Simulation summary

Calculations on Fe8Co4NiPd3 in Pmm2 with PBEsol yield a V/N of 11.7 Å³/atom.

Calculations on Ge1 O8 Si1 Ta1 Y1 in I-4 with SevenNet-0 (machine-learned potential) yield a V/N of 10.6 Å³/atom.

Calculations on K1 Mn1 S2 in C2/c with PET-OMat-S (machine-learned potential) yield a V/N of 24.6 Å³/atom.

Calculations on S3 Se1 W2 in P21/m with PET-MAD-S 1.6+D3(BJ) (machine-learned potential) yield a V/N of 18.7 Å³/atom.

With MACE-MPA-0 (machine-learned potential), we obtain for Al1 Ga1 Sc1 Ta1 in Pmm2 a V/N of 17.3 Å³/atom.

As measured, Sb2 Te3 (R-3m) has a volume of 31.97 Å³/atom (302 K, diffraction). With PET-MAD-S 1.6 (machine-learned potential), we obtain for Sb2 Te3 in Immm a V/N of 31.9 Å³/atom.

In experiments on GeSe (Pnma), the volume is 22.57 Å³/atom (diffraction). With rev-vdW-DF2, we obtain for α-GeSe in Pnma a V/N of 23.4 Å³/atom.

Experimentally, ZnS (16-layer polytype, P63mc) has a volume of 19.78 Å³/atom (diffraction). With LDA, we obtain for 6H-ZnS a V/N of 18.6 Å³/atom.

Calculations on Sr3ZrSn2O9 in Cmmm with MACE-MPA-0 (machine-learned potential) yield a V/N of 14.2 Å³/atom.

Calculations on Al3 Ga2 N6 Y1 in Pmm2 with PET-OMAD-S (machine-learned potential) yield a V/N of 9.8 Å³/atom.

Calculations on Ge1 O4 Sn1 in P2 with MACE-MPA-0 (machine-learned potential) yield a V/N of 16.3 Å³/atom.

Calculations on HfTi3NbN5 in Imm2 with MACE-MPA-0 (machine-learned potential) yield a V/N of 10.3 Å³/atom.

In the lab, Cl2 Zn1 (P21/c) shows a volume of 25.10 Å³/atom (diffraction). With RPBE+D3+U, we obtain for Cl2 Zn1 in R-3m a V/N of 21.3 Å³/atom.

Calculations on In2ScAlO6 in R3 with BLYP yield a V/N of 12.2 Å³/atom.

With MACE-MPA-0 (machine-learned potential), we obtain for O8 Si3 Zr1 in P2/m a V/N of 9.2 Å³/atom.

Calculations on Cd1 Fe1 O2 in I4122 with r²SCAN (remark: doubtful) yield a V/N of 13.8 Å³/atom.

Calculations on Hf1 N2 Zr1 in I41/amd with PET-OMat-S (machine-learned potential) yield a V/N of 11.9 Å³/atom.

In experiments on NaOH (P21/m), the volume is 10.98 Å³/atom (diffraction). Calculations on monoclinic NaOH in P21/m with r²SCAN yield a V/N of 10.5 Å³/atom.

With MACE-MPA-0 (machine-learned potential), we obtain for YBiGa2O6 in R3 a V/N of 12.2 Å³/atom.

With PBE+D3(BJ), we obtain for S3 Se3 Ta1 Y1 in Pm a V/N of 21.2 Å³/atom.

With PBEsol, we obtain for C3 K2 La2 O12 Si1 in Pm a V/N of 13.9 Å³/atom.

With r²SCAN, we obtain for Be1 S3 Zn2 in P3m1 a V/N of 17.8 Å³/atom.

With PBE, we obtain for Ga3 In1 N4 in Pm a V/N of 12.8 Å³/atom.

As measured, Si (Fd-3m) has a volume of 20.02 Å³/atom (diffraction). Calculations on Si with PW91 yield a V/N of 20.4 Å³/atom.

Calculations on CuIn2PS2 in I-4m2 with PBE+D3(BJ) yield a V/N of 22.9 Å³/atom.

When Ca3 Ge1 N1 (Pm-3m) is measured, the volume is 21.53 Å³/atom (diffraction). Calculations on Ca3 Ge1 N1 in Pm-3m with PET-OMat-S (machine-learned potential) yield a V/N of 22.4 Å³/atom.

With PBE+rVV10L, we obtain for Ge2 Sb2 Se5 in P-3m1 a V/N of 25.2 Å³/atom.

With PET-MAD-S 1.6 (machine-learned potential), we obtain for Si5 Sn1 in I-4m2 a V/N of 22.3 Å³/atom.

Calculations on InGaMgO4 in R3m with MACE-MPA-0+D3(BJ) (machine-learned potential) yield a V/N of 11.8 Å³/atom.

With r²SCAN, we obtain for Cd8 S1 Se1 Te6 in Pmm2 a V/N of 33.1 Å³/atom.

Calculations on Cu1 Sn4 in Ccce with PBEsol yield a V/N of 23.3 Å³/atom.

Calculations on Pb1 Sn1 Te2 in P4/mmm with PET-OMat-S (machine-learned potential) yield a V/N of 34.3 Å³/atom.